* ZnCu₂GeSe₂S₂ (Pmn2₁, #31), pair: Cu Zn: a learned potential, in random cells that it relaxed and DFT didn't MLFF-predicted energy of ordering for MLFF-relaxed structures not relaxed in DFT 18 meV atom⁻¹
* β-Mg₂Si, H in an interstitial position: the study of a defect (r2SCAN, against HSE06's band edges) formation energy of the defect with the Fermi level at mid-gap, under growth conditions that favour it 1.43 eV
* CoNiGa2 (P4/mmm): r²SCAN bulk modulus 179 GPa
* sulvanite-type Cu3VTe4 (P-43m): HSE calculated direct gap E_g^dir 1.34 eV
* U2Pt3Al (C2/m), (20-1) surface: r²SCAN surface energy σ 1.41 J/m²
* CuNi₂Ca₄C₅ (C2/m, #12): r²SCAN rigidity modulus 34 GPa, tensile modulus 90 GPa
* Ni₂Li₂C (P4/mmm, #123): r2SCAN+rVV10 mass density 4.37 g/cm3, signed distance to the hull of all other phases (positive above) 41 meV atom⁻¹, cohesive energy (E_coh) 4.19 eV/atom, N(E_F) 0.37 per eV per atom
* MoTi₇Zn₈N₁₆ (P1, #1): r2SCANh enthalpy of formation -0.97 eV/atom
* Cu₆Pt₅ (R3̄m, #166): r²SCAN mean atomic volume 13.5 Å³ per atom
* Ba₂GeTe₂Se₂ (P2₁/m, #11): the study of doping limits (r2SCAN+rVV10, against HSE06's band edges) p-type doping limit relative to the valence band maximum -0.34 eV
* MgB₇ (Imma, #74): DD-r2SCANH calculated electronic band gap 2.28 eV; vs measured: band gap 1.9 eV (single crystal, UV-vis spectroscopy)
* (011̄1) MgCs₄F₆ surface (R3̄c, #167): r2SCAN+rVV10 surface energy σ 0.42 J/m²